Computed values

| compound | space group | case | theory | theoretical energy gap [eV] | experiment |
|---|---|---|---|---|---|
| TaNbV2N4 | Pmm2 | - | HSE12s | 0.00 | - |
| YInS3 | Cm | - | r²SCAN+D3(BJ)-ATM | 1.41 | - |
| Te | P3121 | +0.5% uniaxial strain along [0001] | QSGW | 1.12 | unstrained Te (P3221): band gap = 0.33 eV |
| ScGaAl2N4 | P3m1 | - | TASK | 3.89 | - |
| LiBeP | P4/nmm | -0.75% uniaxial strain along [001] | GW (G₀W₀@PBE) | 1.97 | - |
| LaCuGa | Imm2 | lattice fixed to that of LaPdGa | hybrid DFT (HSE06) | 0.00 | - |
| CsYSSe | R3m | - | DD-RSH-CAM | 3.41 | - |
| TiNH | F-43m | shear strain of +3% between the [001] and [110] directions | hybrid DFT (HSE06) | 1.27 | - |
| B2PSb | R3m | +1.5% (0001) biaxial strain | AK13 | 1.09 | - |
| rock-salt MgSe | Fm-3m | -3% uniaxial strain along [111] | DFT (r2SCAN) | 2.22 | unstrained MgSe (zincblende, F-43m): band gap = 4.0 eV |
| RhAl3S6 | R-3 | - | hybrid DFT (HSE06) | 2.04 | - |
| ordered Ba0.875Ca0.125O | P-6m2 | - | CAM-B3LYP | 6.93 | - |